DFT results

1. L21 TaCo2Al, Ru substituting for Co (RuCo), sublattice concentration 1/16: DFT-r2SCAN unit-cell parameter a 5.940 Å, ⟨d⟩ from the doped site to its 8 NNs 2.606 Å, atomic volume change ΔΩ/Ω_0 0.977 %
2. tetragonal lanthanum manganese aluminum carbide (LaMn2Al2C) (P4/mmm, tetragonal): DFT-r2SCAN (remark: doubtful: the cell may not be fully relaxed) unit-cell parameter a 3.946 Å, cell parameter along the c axis 5.922 Å
3. cubic Ca2HgSn intermetallic (Fm-3m, cubic), Cd substituting for Hg (CdHg), sublattice concentration 1/8: DFT-r2SCAN unit-cell parameter a 7.648 Å, ⟨d⟩ from the doped site to its 8 NNs 3.334 Å, atomic volume change ΔΩ/Ω_0 0.015 %
4. cubic LaHg2Tl intermetallic (Fm-3m, cubic): DFT-r2SCAN unit-cell parameter a 7.536 Å
5. tetragonal BaCa3Pd intermetallic (I4mm, tetragonal), Co substituting for Pd (CoPd), sublattice concentration 1/5: DFT-r2SCAN unit-cell parameter a 5.789 Å, cell parameter along the c axis 11.68 Å, ⟨d⟩ from the doped site to its 6 NNs 2.799 Å, atomic volume change ΔΩ/Ω_0 -1.917 %
6. double perovskite Ba2InSbO6, Ge substituting for In (GeIn), sublattice concentration 1/4: DFT-r2SCAN unit-cell parameter a 8.268 Å, ⟨d⟩ from the doped site to its 6 NNs 2.025 Å, atomic volume change ΔΩ/Ω_0 -0.992 %
7. WMoIrRh (Pmmm): DFT-r2SCAN unit-cell parameter a 3.880 Å, b 3.891 Å, cell parameter along the c axis 3.891 Å
8. trigonal vanadium nickel silicide (VNiSi) (P3m1, trigonal), As substituting for Si (As_Si) (next to 4 Ni), sublattice concentration 1/12: DFT-r2SCAN unit-cell parameter a 3.812 Å, cell parameter along the c axis 9.753 Å, ⟨d⟩ from the doped site to its 4 NNs 2.339 Å, atomic volume change ΔΩ/Ω_0 0.776 %
9. CdO (Fm-3m), Te substituting for Cd, 25% Te: DFT-r2SCAN unit-cell parameter a 4.881 Å, ⟨d⟩ from the doped site to its 6 NNs 2.441 Å, atomic volume change ΔΩ/Ω_0 10.29 %
10. orthorhombic TiAl intermetallic (Pmma, orthorhombic): DFT-r2SCAN unit-cell parameter a 5.825 Å, b 3.902 Å, cell parameter along the c axis 5.718 Å
11. cubic NbWMoCu intermetallic (F-43m, cubic), Pd substituting for Cu (PdCu), sublattice concentration 1/8: DFT-r2SCAN unit-cell parameter a 6.294 Å, ⟨d⟩ from the doped site to its 8 NNs 2.750 Å, atomic volume change ΔΩ/Ω_0 0.448 %
12. D022 NbAl3 (I4/mmm, tetragonal), Rh substituting for Nb (RhNb), sublattice concentration 1/9: DFT-r2SCAN unit-cell parameter a 3.838 Å, cell parameter along the c axis 8.497 Å, ⟨d⟩ from the doped site to its 12 NNs 2.791 Å, atomic volume change ΔΩ/Ω_0 -0.761 %
13. tetragonal copper zinc tin sulfide (Cu2ZnSnS4) (I-42m, tetragonal), Ge substituting for Zn (GeZn), sublattice concentration 1/4: DFT-HSE06 unit-cell parameter a 5.497 Å, cell parameter along the c axis 10.93 Å, ⟨d⟩ from the doped site to its 4 NNs 2.580 Å, atomic volume change ΔΩ/Ω_0 2.224 %
14. β-InSe (P63/mmc): r2SCAN+rVV10 unit-cell parameter a 4.016 Å, cell parameter along the c axis 17.01 Å; vs experiment: a = 4, c = 16.62 Å (β, exfoliated flakes, X-ray diffraction)
15. trigonal Cd2OS (P3m1, trigonal), N substituting for O (NO), doped with 11.1% nitrogen: DFT-r2SCAN unit-cell parameter a 3.827 Å, cell parameter along the c axis 6.437 Å, ⟨d⟩ from the doped site to its 4 NNs 2.186 Å, atomic volume change ΔΩ/Ω_0 -0.354 %
16. Ag2CdSiS2Se2 (Fmm2): DFT-HSE06 unit-cell parameter a 7.965 Å, b 8.168 Å, cell parameter along the c axis 11.88 Å, density 4.970 g/cm^3, mean nearest-neighbour distance 2.337 Å, average distance from Si to its 4 nearest neighbors 2.210 Å
17. tetragonal praseodymium ruthenium phosphide (PrRu2P2) (I4/mmm, tetragonal): DFT-PBEsol unit-cell parameter a 4.027 Å, cell parameter along the c axis 9.648 Å, density 8.595 g/cm^3, mean nearest-neighbour distance 2.494 Å, separation of the closest pair of atoms 2.343 Å
18. hexagonal BaTiO3 (P63/mmc, hexagonal), Sb substituting for Ti (SbTi) (site 1 of 2), sublattice concentration 1/6: DFT-r2SCAN unit-cell parameter a 5.762 Å, cell parameter along the c axis 14.06 Å, ⟨d⟩ from the doped site to its 6 NNs 1.995 Å, atomic volume change ΔΩ/Ω_0 2.002 %
19. monoclinic Si2CN4 (Pc, monoclinic): DFT-HSE06 unit-cell parameter a 7.362 Å, b 5.481 Å, cell parameter along the c axis 4.854 Å
20. RuSnSe (P21/c): DFT-r2SCAN unit-cell parameter a 6.468 Å, b 6.331 Å, cell parameter along the c axis 6.469 Å, density 8.134 g/cm^3, mean nearest-neighbour distance 2.500 Å, ∠(a, c) of the conventional cell 112.9 °
21. Nb3Cr5N4 (P4mm): DFT-r2SCAN (remark: doubtful) unit-cell parameter a 3.012 Å, cell parameter along the c axis 14.66 Å
22. Hf3TiO8 (Pm), P substituting for O (site 4 of 8), 1 in 32: DFT-HSE06 unit-cell parameter a 5.617 Å, b 3.318 Å, cell parameter along the c axis 6.468 Å, ⟨d⟩ from the doped site to its 14 NNs 2.620 Å, atomic volume change ΔΩ/Ω_0 3.443 %
23. tetragonal holmium cobalt silicide (HoCo2Si2) (I4/mmm, tetragonal): DFT-PBEsol unit-cell parameter a 3.828 Å, cell parameter along the c axis 9.647 Å, density 7.965 g/cm^3, mean nearest-neighbour distance 2.392 Å, separation of the closest pair of atoms 2.246 Å; vs experiment: a = 3.887, c = 9.688 Å (polycrystal, neutron powder diffraction)
24. monoclinic KBr2Cl (Cm, monoclinic), Se substituting for Br (SeBr) (3-fold site), sublattice concentration 1/16: DFT-PBEsol unit-cell parameter a 9.989 Å, b 4.709 Å, cell parameter along the c axis 6.340 Å, ⟨d_NN⟩ at the dopant site 2.342 Å, atomic volume change ΔΩ/Ω_0 0.438 %